DFT results

Crystal, Space group, System, Method, Result, expt.
orthorhombic perovskite barium zirconium sulfide, -, -, PBEsol, total (electronic + ionic) dielectric constant 67.5, "static permittivity = 80 (distorted perovskite (GdFeO3 type), single crystal, impedance spectroscopy)"
Mg2Pb, Fm-3m, on the r2SCAN structure, DD-r2SCANH, calculated minimum direct band gap 0.83 eV, -
Fe3Si, Fm-3m, -, B3LYP, magnetic moment 0.05 μB/atom, "saturation moment per atom = 1.15 μB (D0_3, polycrystal, 300 K, MPMS magnetometry)"
Heusler Mn2VGa, Fm-3m, -, LDA, magnetic moment 0.46 μB/atom, saturation moment per atom = 0.415 μB (L2_1)
rock-salt LiBr, Fm-3m, -, r2SCAN, E_coh 3.19 eV/atom, cohesive energy = 149 kcal/mol
bcc chromium, -, -, BEEF-vdW, volume 12.1 Å^3/atom, volume = 11.99 Å³/atom (diffraction)
omeiite (OsAs2), Pnnm, -, optB88-vdW, unit-cell parameter a 5.475 Å; b lattice parameter 6.261 Å; lattice parameter c 3.065 Å, "a = 5.412, b = 6.19, c = 3.013 Å (diffraction, on the paper's own axes)"
CaCl2-type calcium bromide, -, -, revTPSS, formation enthalpy -2.13 eV/atom, "formation enthalpy = -683 kJ/mol, or -2.36 eV/atom (298.15 K, solution calorimetry)"